DFT results

compound, space group, case, method, remark, result, lab value
GeHfO4, "P-421m, No. 113", -, PBEsol, without LO-TO splitting, highest Γ-point phonon frequency 812 1/cm, -
ordered SnS1.25Se0.75, "R3m, No. 160", uniaxial strain ε = -1.5% along [1-100], r²SCAN, -, conduction-band effective mass 0.37 mₑ, -
Br6CdCs2Pb, "P4/mmm, No. 123", "under biaxial strain of +3% in the (100) plane, other dimensions fixed", LDA, -, E(ε) − E(0) 13.93 meV atom⁻¹; half-trace of the in-plane stress tensor (compression negative) 1.920 GPa, -
anatase TiO2, I41/amd, -, PBEsol, -, density ρ 3.908 g/cm^3; mean NN distance 1.928 Å; unit-cell edge length a 3.770 Å; c 9.552 Å; smallest separation between any titanium atom and another atom 1.928 Å, "density = 3.9 g/cm³ (anatase), a = 3.78, c = 9.51 Å (anatase, 300 K)"
Ca3CrO6Zn, "R-3c, No. 167", -, r²SCAN, -, largest local magnetic moment (spin contribution) 1.930 μ_B, -
CsI3Tl, "Pm-3m, No. 221", -, PBEsol, -, formation energy -1.3 eV/atom, -
Au4MnO4, "I-42m, No. 121", uniaxial strain ε = +0.75% along [001], PBE, -, magnetization M 0.1 μB/atom, -
GeO4Zr, "Cmmm, No. 65", -, r²SCAN, -, hole effective mass (harmonic mean over directions) 1.703 mₑ, -